Within PBE, Li2Fe2PAs [P4mm] (spins ferromagnetic) is found to have a volume of 14.0 Å³/atom.
Within PBEsol, rock-salt zirconium monocarbide (remark: without LO-TO splitting) is found to have a highest zone-center phonon frequency of 442 cm-1. When it is measured, the zone-centre TO phonon is 13 THz (zone-centre optical mode, TO and LO not distinguished).
Within PBE, ScNbO₄ (scandium orthoniobate) [P4̄m2] is found to have a hole mass (harmonic mean over directions) of 1.371 m_e.
Within bond-order (force field), Cd₂SeTe [R3m] (remark: without LO-TO splitting) is found to have a highest zone-center phonon frequency of 215 cm-1.
Within PBEsol, Al₄GaSb₅ [Imm2] (-0.75% (100) biaxial strain) (remark: without LO-TO splitting) is found to have a highest zone-center phonon frequency of 321 cm-1.
MnRb₂Se₂ [Ibam] (-1.2% (100) biaxial strain) was studied in PBE, where its volume equals 33.9 Å³/atom. When unstrained MnRb2Se2 (Ibam) is measured, the volume is 33.13 Å³/atom (diffraction).
Co₄NbTi [F4̄3m] (+0.75% (001) biaxial strain) was studied in PBE, where its net magnetic moment equals 0.24 μB/atom.
YTaO₄ (yttrium orthotantalate) [P4̄m2] (pressure: 4.5 GPa) was studied in PBEsol, where its volume equals 11.0 Å³/atom. Measurements on YTaO4 (P2/c) at ambient pressure find a volume of 12.21 Å³/atom (diffraction).
In₂Ti₃Zr₃C₂ [P4̄m2] (+0.75% (001) biaxial strain) was studied in MACE-MPA-0 (machine-learned potential), where its volume equals 17.4 Å³/atom.
Within PBE, BiScCaTe₂Se₂ [P2/m] is found to have a theoretical band gap of 0.57 eV.
Sn₃CuAu₂ [R3̄c] (pressure: 1.5 GPa) was studied in PET-MAD-S 1.6 (machine-learned potential), where its volume equals 21.2 Å³/atom.
In₄Se₃S [P3m1] was studied in PBE+D3(BJ), where its bulk modulus equals 29 GPa.
Within PBE, ZrGe₃O₈ [C222] (+1% (001) biaxial strain, out-of-plane dimension fixed) is found to have an energy relative to the unstrained cell of 2.180 meV/atom and a mean in-plane stress, positive in tension of 3.379 GPa.
Within PBE+U, Cr₂YPrO₆ [Imm2] is found to have a volume of 11.8 Å³/atom.
ZrHfCr₂N₄ [Cmmm] was studied in WC, where its theoretical band gap equals 0.00 eV.
L10-ordered GaMn was studied in LAK, where its theoretical band gap equals 0.00 eV.
Within PBEsol, FePtPdNi [Pmmm] is found to have a net magnetic moment of 1.16 μB/atom.
Within PBEsol, Ag3Cu3Sn2 [Pmm2] (-2% biaxial strain in the (001) plane) (remark: doubtful) is found to have an energy relative to the unstrained cell of 5.265 meV/atom.
Within WC, Ti₂RuHfO₈ [C2/m] (lattice fixed to that of HfZrTi₂O₈) is found to have a density of states within about 0.4 eV of the Fermi level of 0.294 states/eV per atom, a spin polarisation near the Fermi level of -68.18 % and a largest spin moment on one atom of 1.342 μB.
Within AM05, TiTaO4 [P-421m] (-2.25% biaxial strain in the (001) plane) is found to have a volume of 10.9 Å³/atom.
Ge₃Si₃N₈ [R3̄m] (+1% (0001) biaxial strain) was studied in RPBE, where its hole mass (harmonic mean over directions) equals 0.828 m_e.
Within PET-OMAD-S (machine-learned potential), ZnAgCd₂ [Fm3̄m] is found to have an elastic constant C11 of 73.76 GPa, an elastic constant C12 of 83.62 GPa and an elastic constant C44 of 33.48 GPa.
Within PBEsol, VTiHfN₃ [I4mm] (-2.4% (001) biaxial strain) is found to have a strain normal to the (001) plane of 1.147 %.
Within r2SCAN, MgSb2O6 [P-421m] is found to have a density of 5.831 g/cm³, a mean distance to the nearest neighbour of 1.934 Å, a lattice constant a of 4.688 Å and a lattice constant c of 9.427 Å. In the lab, MgSb2O6 (bystromite, P42/mnm) shows a density of 5.7 g/cm³.